Calculated properties

r2SCAN gives SnLa$_{3}$N in P6$_{3}$/mmc, No. 194 a largest local moment of 0.13 μB, a magnetisation μ$_{0M}$ of 0.12 T and an abs(P(E$_{F}$)) of 29 %.
r2SCAN gives PbHfO3 in R3c a formation energy per atom of -2.78 eV per atom.
r2SCAN+rVV10 gives antimony triazide in P-1, No. 2 an atomic volume of 14.1 Å³/atom.
r2SCAN+rVV10 predicts that the (010) surface of LiAlTe2 in Pna21 (against: water) has an ionisation potential from a semi-local functional of 5.91 eV and a semilocal EA of 3.18 eV.
r2SCAN predicts that H at an interstitial site in In$_{2}$Ti$_{4}$N in I4$_{1}$/amd, No. 141 has a single-atom hydrogen binding energy in the host of -0.11 eV, a ΔV on adding one H atom of 2.2 Å³ and a change in total magnetic moment of the cell on adding one H atom of 0.21 μB.
r2SCAN gives Ta2RhAu in P4/nmm a G of 49 GPa and a tensile modulus of 137 GPa.
RPBE gives a (301)-oriented AlPt$_{8}$ surface in I4/mmm, No. 139 (slab: large) an E$_{ads}$(H) from RPBE of -0.35 eV, an E$_{ads}$(O) from RPBE of 0.82 eV and a ΔE_H* − ΔE_O* (RPBE) of -1.16 eV.
the study of adsorption in BEEF-vdW (on RPBE's structures) predicts that the (0001) surface of Mg6Zr2C in P-3m1 (slab: large) has a Bayesian error estimate σ for the adsorption energy of hydrogen (BEEF-vdW) of 0.16 eV, a Bayesian error estimate σ for the adsorption energy of nitrogen (BEEF-vdW) of 0.70 eV and a spread of the difference between the H* and N* binding energies across the BEEF-vdW ensemble of 0.55 eV.
PBEsol predicts that Pd16BeBi7 in P-1 has a magnetization M of 0.00 Bohr magnetons per atom.
r2SCAN gives a (010)-oriented NiZr$_{2}$Si$_{4}$SbTe surface in Cmmm, No. 65 (remark: on (010), next to Sb and Zr) a dissociative adsorption barrier of gas-phase H$_{2}$ (r2SCAN) of 1.52 eV, a H$_{2}$ dissociation TS energy (r2SCAN) of 1.52 eV and a r2SCAN dissociative adsorption energy of H$_{2}$ (adjacent fragments) of 1.14 eV.
HSE06 gives ScGdRb$_{2}$O$_{4}$ in P2/c, No. 13 a calculated band gap of 4.79 eV.
r2SCAN gives AlCoBeO$_{4}$ in P4$_{1}$22, No. 91 an atomic volume of 8.1 Å³/atom.
the RPA on parting layers (on PBEsol's orbitals, with r2SCAN+rVV10's spacing and relaxation) predicts that beta-vanadium(V) oxide has a RPA interlayer binding energy of 19.8 meV/Å².
r2SCAN predicts that inverse spinel Cd2SnO4 in Imma has a magnetization M of 0.00 Bohr magnetons per atom.
r2SCAN gives HfCu$_{3}$LiS$_{4}$ in P-43m, No. 215 a G of 27 GPa and a tensile modulus of 70 GPa.
r2SCAN+rVV10 gives the (102) surface of MgZnAs2 in P21/c (remark: about 0.7 eV less on a face of like energy) a semilocal EA of 4.36 eV and an ionisation potential from a semi-local functional of 5.08 eV.
HSE06 gives SnTi$_{2}$O$_{6}$ in Pbcn, No. 60 a formation energy per atom of -2.66 eV per atom.
r2SCAN predicts that calcium selenide in P6$_{3}$/mmc, No. 194 has a mass per unit volume of 3.73 g cm⁻³, an energy above the lowest-energy combination of other phases of 77 meV/atom and a cohesion energy of 4.55 eV per atom. In the lab, CaSe (Fm-3m) shows a cohesive energy of 185 kcal/mol (six-coordinate structure). In the lab, CaSe (cubic, Fm-3m) shows a density of 3.8 g/cm³ (298 K).
r2SCAN gives PaGe$_{2}$ in Fddd, No. 70 an atomic volume of 20.9 Å³/atom.
r2SCAN+rVV10 gives Ba$_{2}$Ge$_{2}$BN in Imm2, No. 44 (species: N2) a reaction energy for N$_{2}$ evolution of 4.77 eV per molecule and a first-step weight loss due to N$_{2}$ release of 3.1 %.
the study of adsorption in HSE06 (starting from r2SCAN's structures) gives the (100) surface of ZnCr2O4 in Fd-3m an adsorption energy E$_{ads}$ of CO calculated with the HSE06 hybrid functional of -0.49 eV.
r2SCAN+rVV10 gives the (110) surface of La3Pt3Bi4 in I-43d a work function Φ of 3.90 eV.
HSEsol predicts that SnTiAl$_{7}$Ba$_{16}$Sb$_{7}$S$_{40}$ in Cm, No. 8 has a calculated band gap including spin-orbit coupling of 1.83 eV, a mass per unit volume of 4.09 g cm⁻³ and an energy above the lowest-energy combination of other phases of 8 meV/atom.
r2SCAN+rVV10 gives WZ gallium arsenide an atomic volume of 22.5 Å³/atom. Experiment gives GaAs (F-43m) a volume of 22.59 Å³/atom (diffraction).
r2SCAN gives Ru$_{8}$Tl$_{8}$O$_{27}$ in P-4m2, No. 115 a mass per unit volume of 8.90 g cm⁻³, an energy above the lowest-energy combination of other phases of -4 meV/atom, a cohesion energy of 4.40 eV per atom and a DOS at E$_{F}$ of 0.28 per eV per atom.
PBEsol predicts that a (111)-oriented C49 titanium disilicide surface has a surface energy σ of 1.85 J m-2.
r2SCAN+U gives Mg$_{4}$Ti$_{7}$O$_{16}$B in P1, No. 1 an atomic volume of 11.2 Å³/atom.
r2SCAN predicts that yttrium nickelate in Pnma, No. 62 has a G of 89 GPa and a tensile modulus of 233 GPa.
r2SCAN gives a (10-14)-oriented HfThN$_{2}$ surface in R-3m, No. 166 a surface energy σ of 1.45 J m-2.
RPBE predicts that the (001) surface of Sc4Ir3Hg2 in I4/mmm (remark: on (001), nearest to Sc) has a final-state energy E$_{FS}$ for H$_{2}$ dissociation (adjacent fragments, RPBE) of 0.03 eV.
HSE06 gives MgRb$_{2}$O$_{2}$ in Ibam, No. 72 an atomic volume of 19.1 Å³/atom.
band alignment (HSE06, as a correction to r2SCAN) predicts that a (10-11)-oriented strontium metatantalate surface in P-31m, No. 162 (against: SiC) (remark: about 2.2 eV less on a face of like energy) has a valence-band discontinuity ΔE$_{v}$ seen by holes from cubic SiC (HSE06 hybrid functional) of 1.78 eV and a minimum band offset relative to cubic SiC at the most stable surface (HSE06) of 1.78 eV.